Simulation summary

Within r2SCAN meta-GGA, Sc4AlN2Cl (P63/mmc) is found to have a net spin moment of 0.00 μ_B/atom.

tetragonal ordered Mg0.2Cd0.8O (I4/m) was studied in NEVPT2, where its Ni(II) ³T2 crystal-field band energy equals 0.93 eV, its Ni²⁺ ³A_2 → ³T_1(F) transition energy equals 1.62 eV and its energy of the ³T_1(³P) absorption band of Ni²⁺ equals 3.23 eV.

tetragonal Zr3Sb (P42/n) was studied in DFT (PBEsol), where its bulk modulus K equals 116 GPa.

Within r2SCAN meta-GGA, tetragonal YPaAs3 (P4/nmm) is found to have an E_form of -1.31 eV atom⁻¹.

tetragonal ordered LiIn2Ga0.5Al0.5Sb2Te2 (P-42m) was studied in r2SCAN+rVV10, where its V/N equals 32.1 A^3/atom.

Within HSE06 hybrid DFT, brannerite-type ZnV2O6 is found to have a computed energy gap of 3.79 eV. In experiments on ZnV2O6 (C2/m), the band gap is 2.09 eV (powder, diffuse reflectance).

Within r2SCAN meta-GGA, rhombohedral Lu7Zr8N16 (R-3m) is found to have a V/N of 12.9 A^3/atom.

Within r2SCAN+U, a monoclinic Sr4Ti5O14(100) slab (C2/m) is found to have a surface energy σ of 1.02 J/m^2.

Within r2SCAN+rVV10, triclinic NaLiAl3SbTe4 (P1) is found to have an E_hull (compound itself excluded from the hull) of 65 meV atom⁻¹.

Within r2SCAN meta-GGA, a rhombohedral Ce3Y5O13(0001) slab (R-3) is found to have a surface energy σ of 0.92 J/m^2.

Within the study of doping limits (r2SCAN+rVV10, against HSE06's band edges), monoclinic Tl10Sr12O17 (C2/m) is found to have a p-type dopability limit above the valence band edge of 0.65 eV, an n-type doping limit below the CBM of 0.75 eV and a lesser of the p-type doping limit above EV and the n-type doping limit below EC of 0.65 eV.

an olivine-type BeAl2O4(100) slab (slab: large) was studied in the study of adsorption in HSE06+D4 (starting from r2SCAN's structures), where its adsorption energy E_ads of OH calculated using HSE06 with the D4 dispersion correction equals 0.75 eV.

Within r2SCAN meta-GGA, hcp Al (P63/mmc) is found to have a bulk modulus K of 89 GPa. Experiment gives Al (Fm-3m) a bulk modulus of 75 GPa (adiabatic).

Within r2SCAN+rVV10, perovskite CaSnO3 is found to have a G-modulus of 90 GPa and a Young's modulus of elasticity of 229 GPa. As measured, it has a shear modulus of 88 GPa (powder, ultrasonic interferometry).

Mg8TiHg7 (P4/mmm) was studied in r2SCAN meta-GGA, where its E_form equals -0.17 eV atom⁻¹.

Within r2SCAN+rVV10, orthorhombic GaSbO4 (P21212) is found to have a computed energy gap of 2.31 eV.

Within HSE06 hybrid DFT, monoclinic CdZn2Ga4Ge3N10 (P21) is found to have a net spin moment of 0.00 μ_B/atom.

Within r2SCAN meta-GGA, a rhombohedral InTi4N5(0001) slab (R-3m) is found to have a surface energy σ of 0.46 J/m^2.

YAl13N14 (C222) was studied in r2SCAN meta-GGA, where its crystal density equals 3.46 g/cc and its E_coh equals 5.76 eV atom⁻¹.

Within r2SCAN meta-GGA, delafossite AgAlO2 (R-3m) is found to have a computed energy gap of 1.86 eV. Experiment gives AgAlO2 (R-3m) an optical gap of 3.6 eV (powder, diffuse reflectance).

Within RPBE, orthorhombic HfMoCo2Si2 (Pmn21) (remark: −1.14 eV on another face) is found to have a ΔE_NH2* (RPBE) of -0.81 eV.

rhombohedral MgHfO3 (R-3) was studied in HSE06+D3, where its net spin moment equals 0.00 μ_B/atom.

rhombohedral KAcMnWO6 (R3) was studied in r2SCAN meta-GGA, where its E_form equals -2.68 eV atom⁻¹.

Within r2SCAN meta-GGA, orthorhombic Rh4Pd2Be5 (Cmmm) is found to have a V/N of 11.4 A^3/atom.